Computed values

We ran GGA-PBEsol on the (010) surface of CuBiO2 (C2/m) (9.0 Å film) and found that its VBM depth below vacuum is 4.21 eV.
When a (110)-oriented surface of tetragonal intermetallic Mg5Pd4In4 (I4/m, tetragonal) (d_slab = 8.6 Å) is calculated with vdW-DF2 (remark: doubtful: it includes the strain energy of another functional's geometry), the γ_surf is 0.29 J m⁻².
We ran GGA-PBEsol on trigonal intermetallic Hf2NbMn8Al (P3m1, trigonal) and found that its electronic density of states near the Fermi level (within about 0.4 eV) is 1.220 states/eV per atom, its spin polarisation in the vicinity of the Fermi level is 2.75 % and its largest on-site spin moment is 0.525 μB.
When a (101)-oriented surface of tetragonal intermetallic Mg2TiAu3 (P4/mmm, tetragonal) (d_slab = 12.1 Å) is calculated with r²SCAN, the mean nearest-neighbour distance is 2.772 Å, the separation of the film's two opposite outermost atomic planes is 11.26 Å and the min. internuclear distance is 2.711 Å.
We ran GGA-PBEsol on triclinic S5Sc5Se (P-1, triclinic) and found that its electronic density of states near the Fermi level (within about 0.4 eV) is 0.371 states/eV per atom.
When a (100)-oriented surface of tetragonal CsRbCaCl4 (cesium rubidium calcium chloride) (I4mm, tetragonal) (d_slab = 8.0 Å) is calculated with r²SCAN, the γ_surf is 0.20 J m⁻².
We ran r²SCAN on a Cl-on-P substitution in rock-salt indium phosphide (Fm-3m, cubic) (substitution level 1/16) and found that its substitutional energy is -2.30 eV.
When a two-dimensional (2D) nanosheet of monoclinic HfS2Se2Zr (P2_1/m, monoclinic) (4 monolayers) is calculated with r2SCAN+D3(BJ), the VBM depth below vacuum is 6.20 eV.
When a Bi-on-Si substitution (6-fold site) in hexagonal ScIr6Si4 (scandium iridium silicide) (P-6m2, hexagonal) (substitution level 1/12) is calculated with GGA-PBEsol, the substitutional energy is 3.89 eV.
We ran r²SCAN on a (100)-oriented surface of triclinic Pb2AuI7 (lead gold iodide) (P-1, triclinic) (d_slab = 17.3 Å) and found that its VBM depth below vacuum is 6.14 eV.
We ran GGA-PBEsol on a two-dimensional (2D) nanosheet of Ni2Se3Te and found that its work function φ is 4.71 eV.
When a neutral Mg monovacancy (site 2 of 2) in rhombohedral Mg2IrInO6 (magnesium iridium indium oxide) (R3, rhombohedral) (40-atom host supercell) is calculated with r²SCAN (remark: not the ground state), the largest on-site spin moment is 1.253 μB.
We ran optPBE-vdW on the (001) surface of NpAs (Fm-3m) (5.7 Å film) and found that its electronic density of states near the Fermi level (within about 0.2 eV) is 2.497 states/eV per atom, its spin polarisation in the vicinity of the Fermi level is 97.51 % and its largest on-site spin moment is 3.833 μB.
We ran r²SCAN on a neutral Se monovacancy (site 5 of 7) in trigonal Cd4Se7TeZn4 (P3m1, trigonal) (48-atom host supercell) and found that its net μ_spin per cell is 0.000 μB and its largest on-site spin moment is 0.000 μB.
We ran GGA-PBEsol on monoclinic silver(II,III) oxide (P2_1/c, monoclinic) and found that its atomic volume is 12.9 A^3/atom. Measurements on it find a volume of 12.84 Å³/atom (diffraction).
When a (110) film of MgC2 (about 14 Å thick, with Ge for the outermost C) is calculated with HSEsol, the calculated bandgap is 2.23 eV.
When tetragonal intermetallic MnFe5CoNi5 (P4mm, tetragonal) is calculated with SevenNet-0 (machine-learned potential), the formation enthalpy is -0.05 eV per atom.
When tetragonal intermetallic Y5Zn2Bi (I4/mcm, tetragonal) is calculated with r²SCAN, the electronic density of states near the Fermi level (within about 0.4 eV) is 0.795 states/eV per atom.
We ran DFT-LDA on a (110)-oriented surface of tetragonal intermetallic Fe2Ir3Zn (P4/mmm, tetragonal) (d_slab = 3.8 Å) and found that its calculated bandgap is 0.00 eV.
When a neutral Se monovacancy (next to 1 Cu, 2 Sc and 1 Zr) in orthorhombic ScCuZrSe4 (scandium copper zirconium selenide) (Imma, orthorhombic) (28-atom supercell, referenced to the pure elements) is calculated with r2SCAN+D3(BJ) (remark: doubtful: it includes the strain energy of another functional's geometry), the E_form is 3.92 eV.
When the (001) surface of YbAuIn2 (Cmcm) (3.8 Å film) is calculated with HSE, the work function φ is 3.84 eV.
We ran r2SCAN+D3(BJ)-ATM on a neutral Na monovacancy (site 2 of 2) in rhombohedral Na2AgTlF6 (sodium silver thallium fluoride) (R3, rhombohedral) (30-atom host supercell) and found that its net μ_spin per cell is 1 μB and its largest on-site spin moment is 0.461 μB.
We ran HSE on a neutral Sb monovacancy in monoclinic BiIn2SbTe4 (P2/m, monoclinic) (32-atom supercell, referenced to the pure elements) (remark: doubtful: it includes the strain energy of another functional's geometry) and found that its E_form is 0.10 eV.
We ran GGA-PBEsol on CoNiCu6Al4 (C2/m) and found that its average distance from Ni to its 12 nearest neighbors is 2.573 Å and its average distance from Co to its 12 nearest neighbors is 2.575 Å.